Simulation summary

| Compound | Space group | System | Theory | Remark | Result | experimental value |
|---|---|---|---|---|---|---|
| Hf1 In1 Se2 | #166 | - | PBEsol | - | ρ_0λ averaged over transport directions 18.23 10⁻¹⁶ Ω m²; basal-plane ρλ 13.89 10⁻¹⁶ Ω m²; ρλ product along [001] 48.67 10⁻¹⁶ Ω m²; Poisson's ratio (Voigt–Reuss–Hill average) 0.360 | - |
| C1 Ga1 Hf2 | #166 | - | PBEsol | - | ρ_0λ averaged over transport directions 16.54 10⁻¹⁶ Ω m²; basal-plane ρλ 12.78 10⁻¹⁶ Ω m²; ρλ product along [001] 40.34 10⁻¹⁶ Ω m²; Poisson's ratio (Voigt–Reuss–Hill average) 0.229; aggregate compressional wave velocity V_P 4.909 km s⁻¹; speed of sound (shear waves, polycrystal) 2.910 km s⁻¹ | - |
| Ag1 Ba1 Ir1 Ni1 | #160 | - | PBEsol | - | ρ_0λ averaged over transport directions 27.46 10⁻¹⁶ Ω m²; basal-plane ρλ 20.79 10⁻¹⁶ Ω m²; ρλ product along [001] 76.87 10⁻¹⁶ Ω m²; Poisson's ratio (Voigt–Reuss–Hill average) 0.335; aggregate compressional wave velocity V_P 3.354 km s⁻¹; speed of sound (shear waves, polycrystal) 1.670 km s⁻¹ | - |
| Hf1 In1 Mg2 | #123 | - | PBEsol | - | ρ_0λ averaged over transport directions 17.18 10⁻¹⁶ Ω m²; basal-plane ρλ 17.20 10⁻¹⁶ Ω m²; ρλ product along [001] 17.16 10⁻¹⁶ Ω m²; Poisson's ratio (Voigt–Reuss–Hill average) 0.234; aggregate compressional wave velocity V_P 4.435 km s⁻¹; speed of sound (shear waves, polycrystal) 2.612 km s⁻¹ | - |
| Au1 V1 | #129 | with the lattice vectors of TiAu | r²SCAN | - | ρ_0λ averaged over transport directions 12.24 10⁻¹⁶ Ω m²; basal-plane ρλ 10.33 10⁻¹⁶ Ω m²; ρλ product along [001] 19.44 10⁻¹⁶ Ω m² | - |
| ScAl2Si | I-4m2 | - | PBEsol | - | ρ_0λ averaged over transport directions 14.09 10⁻¹⁶ Ω m²; basal-plane ρλ 13.87 10⁻¹⁶ Ω m²; ρλ product along [001] 14.55 10⁻¹⁶ Ω m²; Poisson's ratio (Voigt–Reuss–Hill average) 0.183; aggregate compressional wave velocity V_P 7.868 km s⁻¹; speed of sound (shear waves, polycrystal) 4.902 km s⁻¹ | - |
| TiPtCu2 | I4/mmm | - | PBEsol | - | ρ_0λ averaged over transport directions 10.31 10⁻¹⁶ Ω m²; basal-plane ρλ 7.942 10⁻¹⁶ Ω m²; ρλ product along [001] 25.62 10⁻¹⁶ Ω m²; Poisson's ratio (Voigt–Reuss–Hill average) 0.336; aggregate compressional wave velocity V_P 5.020 km s⁻¹; speed of sound (shear waves, polycrystal) 2.495 km s⁻¹ | - |
| Pt2CdCu | P4mm | - | PBEsol | - | ρ_0λ averaged over transport directions 8.609 10⁻¹⁶ Ω m²; basal-plane ρλ 7.492 10⁻¹⁶ Ω m²; ρλ product along [001] 12.27 10⁻¹⁶ Ω m²; Poisson's ratio (Voigt–Reuss–Hill average) 0.352; aggregate compressional wave velocity V_P 4.095 km s⁻¹; speed of sound (shear waves, polycrystal) 1.959 km s⁻¹ | - |
| ordered Mg0.5Cd0.5Y | #99 | - | PBEsol | - | ρ_0λ averaged over transport directions 12.42 10⁻¹⁶ Ω m²; basal-plane ρλ 10.45 10⁻¹⁶ Ω m²; ρλ product along [001] 19.93 10⁻¹⁶ Ω m²; Poisson's ratio (Voigt–Reuss–Hill average) 0.260; aggregate compressional wave velocity V_P 3.999 km s⁻¹; speed of sound (shear waves, polycrystal) 2.277 km s⁻¹ | - |
| Ti2ZnGa | P4/mmm | - | PBEsol | - | ρ_0λ averaged over transport directions 10.08 10⁻¹⁶ Ω m²; basal-plane ρλ 8.138 10⁻¹⁶ Ω m²; ρλ product along [001] 19.24 10⁻¹⁶ Ω m²; Poisson's ratio (Voigt–Reuss–Hill average) 0.289; aggregate compressional wave velocity V_P 5.694 km s⁻¹; speed of sound (shear waves, polycrystal) 3.100 km s⁻¹ | - |
| Ti2TaSb | P4/mmm | - | PBEsol | - | ρ_0λ averaged over transport directions 13.28 10⁻¹⁶ Ω m²; basal-plane ρλ 14.26 10⁻¹⁶ Ω m²; ρλ product along [001] 11.66 10⁻¹⁶ Ω m²; Poisson's ratio (Voigt–Reuss–Hill average) 0.271; aggregate compressional wave velocity V_P 5.209 km s⁻¹; speed of sound (shear waves, polycrystal) 2.922 km s⁻¹ | - |
| Hf4 Ru1 V1 | #123 | - | r²SCAN | not the ground state | ρ_0λ averaged over transport directions 13.00 10⁻¹⁶ Ω m²; basal-plane ρλ 10.15 10⁻¹⁶ Ω m²; ρλ product along [001] 29.61 10⁻¹⁶ Ω m² | - |
| Nb1 Sn1 Ti2 | #123 | - | PBEsol | - | ρ_0λ averaged over transport directions 12.40 10⁻¹⁶ Ω m²; basal-plane ρλ 11.82 10⁻¹⁶ Ω m²; ρλ product along [001] 13.74 10⁻¹⁶ Ω m²; Poisson's ratio (Voigt–Reuss–Hill average) 0.301; aggregate compressional wave velocity V_P 5.417 km s⁻¹; speed of sound (shear waves, polycrystal) 2.889 km s⁻¹ | - |
| Zr2GaC | R-3m | - | PBEsol | - | ρ_0λ averaged over transport directions 17.05 10⁻¹⁶ Ω m²; basal-plane ρλ 13.32 10⁻¹⁶ Ω m²; ρλ product along [001] 38.82 10⁻¹⁶ Ω m²; Poisson's ratio (Voigt–Reuss–Hill average) 0.246; aggregate compressional wave velocity V_P 6.075 km s⁻¹; speed of sound (shear waves, polycrystal) 3.526 km s⁻¹ | - |
| Ag2 Cu1 Ni1 | #123 | - | PBEsol | - | ρ_0λ averaged over transport directions 8.477 10⁻¹⁶ Ω m²; basal-plane ρλ 8.030 10⁻¹⁶ Ω m²; ρλ product along [001] 9.541 10⁻¹⁶ Ω m²; Poisson's ratio (Voigt–Reuss–Hill average) 0.364; aggregate compressional wave velocity V_P 4.537 km s⁻¹; speed of sound (shear waves, polycrystal) 2.097 km s⁻¹ | - |
| BaLuTe2 | R-3m | - | PBEsol | - | ρ_0λ averaged over transport directions 21.56 10⁻¹⁶ Ω m²; basal-plane ρλ 19.77 10⁻¹⁶ Ω m²; ρλ product along [001] 26.30 10⁻¹⁶ Ω m²; Poisson's ratio (Voigt–Reuss–Hill average) 0.274; aggregate compressional wave velocity V_P 3.416 km s⁻¹; speed of sound (shear waves, polycrystal) 1.907 km s⁻¹ | - |
| Ga1 Rh1 Zn2 | #123 | - | PBEsol | - | ρ_0λ averaged over transport directions 8.043 10⁻¹⁶ Ω m²; basal-plane ρλ 8.085 10⁻¹⁶ Ω m²; ρλ product along [001] 7.960 10⁻¹⁶ Ω m²; Poisson's ratio (Voigt–Reuss–Hill average) 0.345; aggregate compressional wave velocity V_P 4.909 km s⁻¹; speed of sound (shear waves, polycrystal) 2.386 km s⁻¹ | - |
| P1 Sc1 Se1 Zr1 | #160 | - | PBEsol | - | ρ_0λ averaged over transport directions 45.71 10⁻¹⁶ Ω m²; basal-plane ρλ 37.52 10⁻¹⁶ Ω m²; ρλ product along [001] 81.12 10⁻¹⁶ Ω m²; Poisson's ratio (Voigt–Reuss–Hill average) 0.265; aggregate compressional wave velocity V_P 5.942 km s⁻¹; speed of sound (shear waves, polycrystal) 3.361 km s⁻¹ | - |
| Ge2 La1 Ti1 Zn1 | #119 | - | r²SCAN | - | ρ_0λ averaged over transport directions 35.29 10⁻¹⁶ Ω m²; basal-plane ρλ 35.02 10⁻¹⁶ Ω m²; ρλ product along [001] 35.85 10⁻¹⁶ Ω m² | - |
| HfZrGe2 | R-3m | - | PBEsol | - | ρ_0λ averaged over transport directions 35.63 10⁻¹⁶ Ω m²; basal-plane ρλ 37.00 10⁻¹⁶ Ω m²; ρλ product along [001] 33.19 10⁻¹⁶ Ω m²; Poisson's ratio (Voigt–Reuss–Hill average) 0.319; aggregate compressional wave velocity V_P 4.636 km s⁻¹; speed of sound (shear waves, polycrystal) 2.392 km s⁻¹ | - |
| Ag2 Ga1 Zn1 | #119 | - | PBEsol | - | ρ_0λ averaged over transport directions 10.50 10⁻¹⁶ Ω m²; basal-plane ρλ 9.238 10⁻¹⁶ Ω m²; Poisson's ratio (Voigt–Reuss–Hill average) 0.393; aggregate compressional wave velocity V_P 3.774 km s⁻¹; speed of sound (shear waves, polycrystal) 1.586 km s⁻¹; θ_D from elastic constants 212.8 K | - |
| CaCu5 | F-43m | on the lattice of LaCu5 | r²SCAN | doubtful: two programs disagree under PBEsol | ρ_0λ averaged over transport directions 12.24 10⁻¹⁶ Ω m² | - |
| Al1 Cu2 Ir1 | #216 | - | PBEsol | - | ρ_0λ averaged over transport directions 9.217 10⁻¹⁶ Ω m² | - |
| Au1 Rh1 Te2 | #166 | - | PBEsol | - | ρ_0λ averaged over transport directions 62.14 10⁻¹⁶ Ω m²; basal-plane ρλ 69.02 10⁻¹⁶ Ω m²; ρλ product along [001] 51.80 10⁻¹⁶ Ω m²; Poisson's ratio (Voigt–Reuss–Hill average) 0.393; aggregate compressional wave velocity V_P 3.452 km s⁻¹; speed of sound (shear waves, polycrystal) 1.452 km s⁻¹ | - |
| ZrTiPt | I4mm | - | PBEsol | - | ρ_0λ averaged over transport directions 12.32 10⁻¹⁶ Ω m²; basal-plane ρλ 11.24 10⁻¹⁶ Ω m²; ρλ product along [001] 15.26 10⁻¹⁶ Ω m²; Poisson's ratio (Voigt–Reuss–Hill average) 0.326; aggregate compressional wave velocity V_P 4.818 km s⁻¹; speed of sound (shear waves, polycrystal) 2.448 km s⁻¹ | - |
| ScHfZnCd | P4mm | - | PBEsol | - | ρ_0λ averaged over transport directions 18.34 10⁻¹⁶ Ω m²; basal-plane ρλ 18.90 10⁻¹⁶ Ω m²; ρλ product along [001] 17.32 10⁻¹⁶ Ω m²; Poisson's ratio (Voigt–Reuss–Hill average) 0.350; aggregate compressional wave velocity V_P 3.986 km s⁻¹; speed of sound (shear waves, polycrystal) 1.913 km s⁻¹ | - |
| CuSnAsSb | R3m | - | PBEsol | - | ρ_0λ averaged over transport directions 18.18 10⁻¹⁶ Ω m²; basal-plane ρλ 16.48 10⁻¹⁶ Ω m²; ρλ product along [001] 22.90 10⁻¹⁶ Ω m²; Poisson's ratio (Voigt–Reuss–Hill average) 0.393; aggregate compressional wave velocity V_P 3.420 km s⁻¹; speed of sound (shear waves, polycrystal) 1.434 km s⁻¹ | - |
| Ga2 Ni1 Y1 | #166 | - | PBEsol | - | ρ_0λ averaged over transport directions 13.63 10⁻¹⁶ Ω m²; basal-plane ρλ 10.78 10⁻¹⁶ Ω m²; ρλ product along [001] 28.93 10⁻¹⁶ Ω m²; Poisson's ratio (Voigt–Reuss–Hill average) 0.276; aggregate compressional wave velocity V_P 5.008 km s⁻¹; speed of sound (shear waves, polycrystal) 2.786 km s⁻¹ | - |
| Cu2 Nb1 Ti1 | #123 | - | PBEsol | - | ρ_0λ averaged over transport directions 6.352 10⁻¹⁶ Ω m²; basal-plane ρλ 5.167 10⁻¹⁶ Ω m²; ρλ product along [001] 11.73 10⁻¹⁶ Ω m²; Poisson's ratio (Voigt–Reuss–Hill average) 0.346; aggregate compressional wave velocity V_P 5.430 km s⁻¹; speed of sound (shear waves, polycrystal) 2.632 km s⁻¹ | - |
| WVSi2 | P-6m2 | - | PBEsol | - | ρ_0λ averaged over transport directions 10.55 10⁻¹⁶ Ω m²; basal-plane ρλ 10.01 10⁻¹⁶ Ω m²; ρλ product along [001] 11.84 10⁻¹⁶ Ω m²; Poisson's ratio (Voigt–Reuss–Hill average) 0.361 | - |
| V2AlC | R3m | - | PBEsol | - | ρ_0λ averaged over transport directions 11.87 10⁻¹⁶ Ω m²; basal-plane ρλ 8.946 10⁻¹⁶ Ω m²; ρλ product along [001] 34.28 10⁻¹⁶ Ω m²; Poisson's ratio (Voigt–Reuss–Hill average) 0.197; aggregate compressional wave velocity V_P 8.581 km s⁻¹; speed of sound (shear waves, polycrystal) 5.274 km s⁻¹ | V2AlC (211 MAX phase, P63/mmc): Poisson's ratio 0.2; V2AlC (P63/mmc): longitudinal speed of sound 7.989 km/s (polycrystal, ultrasonic speeds of sound), transverse speed of sound 4.913 km/s (polycrystal, ultrasonic speeds of sound) |
| Pt2CuZn | P4/mmm | - | PBEsol | - | ρ_0λ averaged over transport directions 9.574 10⁻¹⁶ Ω m²; basal-plane ρλ 9.886 10⁻¹⁶ Ω m²; ρλ product along [001] 9.005 10⁻¹⁶ Ω m²; Poisson's ratio (Voigt–Reuss–Hill average) 0.356; aggregate compressional wave velocity V_P 4.386 km s⁻¹; speed of sound (shear waves, polycrystal) 2.074 km s⁻¹ | - |